In₂Te, film with its surfaces parallel to the (110) planes, thickness ~12 Å, Tl replacing the outermost In atoms by DFT-LDA → work function 4.36 eV
Sr2Au3AgGa4 [C222], In substituting for Au (5-fold site), 1 in 9 by HSE06 hybrid DFT → substitution energy 0.67 eV
wolframite-type MgMoO4 [P2/c], (010) surface, 17.1 Å film by DFT (PBEsol) → theoretical band gap 2.67 eV; vs measured: MgMoO4 (C2/m): optical gap 4.97 eV (the energy at which the edge's Urbach tails converge, from 100 to 500 K, by optical absorption, on a single crystal)
monoclinic Hf₃ZrNi₄Ga₂Sb₂ [C2] by r2SCAN meta-GGA (remark: doubtful) → mean electron mass 0.58 m_e
monoclinic In₂GaAs₂Sb [Pm] by DFT (PBEsol) → energy of formation -0.16 eV/atom
monoclinic SnSi₆C [Cm], (010) facet, 3.6 Å thick film by HSEsol → theoretical band gap 0.93 eV
orthorhombic TaPtGe [Pnma] by HSE06 hybrid DFT → volume 15.9 Å³/atom
cubic Sr₂FeNiO₆ [Fm3̄m], neutral iron-site vacancy, pure-element reservoirs, 40-atom supercell by DFT (PBEsol) → defect formation energy 7.04 eV
rhombohedral CdZn₃S₄ [R3m], (112̄0) facet, 7.7 Å thick film by DFT (PBEsol) → surface energy 0.42 J/m2
orthorhombic LuVO₃ [Pnma] by PBEsol+DMFT → largest lasting moment of a d shell in the paramagnet 1.919 μB, largest instantaneous moment of a d shell 2.137 μB
monoclinic NiAl₂ [C2/m], (100) facet, 19.2 Å thick film by EAM (force field) → surface energy 1.26 J/m2
orthorhombic YSc₅Ga₂O₂ [Amm2] by DFT (PBEsol) → longitudinal speed of sound in a polycrystal 6.322 km/s, transverse speed of sound in a polycrystal 3.765 km/s, elastic Debye temperature 484.1 K
tetragonal GdMn₂Si₂ [I4/mmm], (100) facet, 5.8 Å thick film by HSE03 (remark: doubtful: it includes the strain energy of another functional's geometry) → surface energy 1.62 J/m2
tetragonal Ru₂NiAl₂ [I4mm], (110) facet, 6.2 Å thick film by r2SCAN meta-GGA → work function 4.86 eV
tetragonal La₄InTe₃ [I4/mmm], (100) facet, 6.4 Å thick film by BLYP → density of states within about 0.2 eV of the Fermi level 0.624 states/eV per atom
triclinic CuZn₂P₂O₈ [P1̄], (001) facet, 12.3 Å thick film by HSE06 hybrid DFT → largest spin moment on one atom 0.770 μB
tetragonal FePdP [P4/nmm], (100) facet, 7.2 Å thick film by MGGAC → density of states within about 0.2 eV of the Fermi level 0.540 states/eV per atom, largest spin moment on one atom 2.801 μB
face-centered cubic palladium, (311) facet, 10.5 Å thick film by vdW-DF-C09 → work function 4.98 eV; vs measured: Pd (fcc, Fm-3m): work function 5.12 eV
Mg2Pd5Au5 [C2/m], neutral Pd-on-Mg antisite, 36-atom cell, from the pure elements by PET-OMat-S (machine-learned potential) → defect formation energy 1.67 eV
HgSb₂, film with its surfaces parallel to the (110) planes, thickness ~10 Å, P replacing the outermost Sb atoms by r2SCAN meta-GGA → work function 4.83 eV
tetragonal Mg₃TiRh₄ [P4/mmm], neutral magnesium-site vacancy (site 1 of 3), 32-site supercell by HISS → density of states within about 0.4 eV of the Fermi level 0.349 states/eV per atom
monoclinic Fe₂PdMn₂Co₄ [C2/m] by PBEsol+DMFT → largest lasting moment of a d shell in the paramagnet 1.457 μB, largest instantaneous moment of a d shell 2.444 μB, mass enhancement of the quasiparticles 2.503
monoclinic GeSeTe [C2], neutral germanium-site vacancy, 36-site supercell by HSE06 hybrid DFT → theoretical widest gap near the Fermi level 0.987 eV, theoretical gap between filled and empty levels 0.987 eV
InSn5 [Cmmm], (010) surface, 14.4 Å film by r2SCAN meta-GGA (remark: doubtful) → density of states within about 0.2 eV of the Fermi level 0.447 states/eV per atom
monoclinic RhNiGe₄ [C2/m] by r2SCAN meta-GGA → lattice constant a 7.058 Å, lattice constant b 4.091 Å, lattice constant c 7.105 Å, density 7.761 g/cm³, mean distance to the nearest neighbour 2.473 Å, mean distance from Ge to its 4 nearest neighbours 2.505 Å
Ti3S [Cmcm], P substituting for S, 1 in 6 by r2SCAN meta-GGA → substitution energy 0.03 eV
monoclinic Zr₆MoAg [C2/m], lead incorporated on the molybdenum sublattice, 1 out of 4 by DFT (PBEsol) → substitution energy -0.48 eV
rhombohedral Ag₅PdAl₉ [R3] by DFT (PBEsol) → volume 17.1 Å³/atom
orthorhombic Sr₂Cu₂Zn [Immm] by DFT (PBEsol) → bulk modulus 33 GPa
tetragonal Y₂Ir₄CuP₃ [P4̄m2], tellurium incorporated on the phosphorus sublattice (4-fold site), 1 out of 12 by DFT (PBEsol) (remark: doubtful: the average over energy may be far from the value at the Fermi level itself, and can even change the other way) → density of states within about 0.4 eV of the Fermi level 0.371 states/eV per atom
tetragonal TaNb₂Mn₃ [P4/mmm], (110) facet, 4.3 Å thick film by DFT (PBEsol) → surface energy 2.79 J/m2
monoclinic Zr₂VCo₂Cu [C2/m] by r2SCAN meta-GGA → volume 14.5 Å³/atom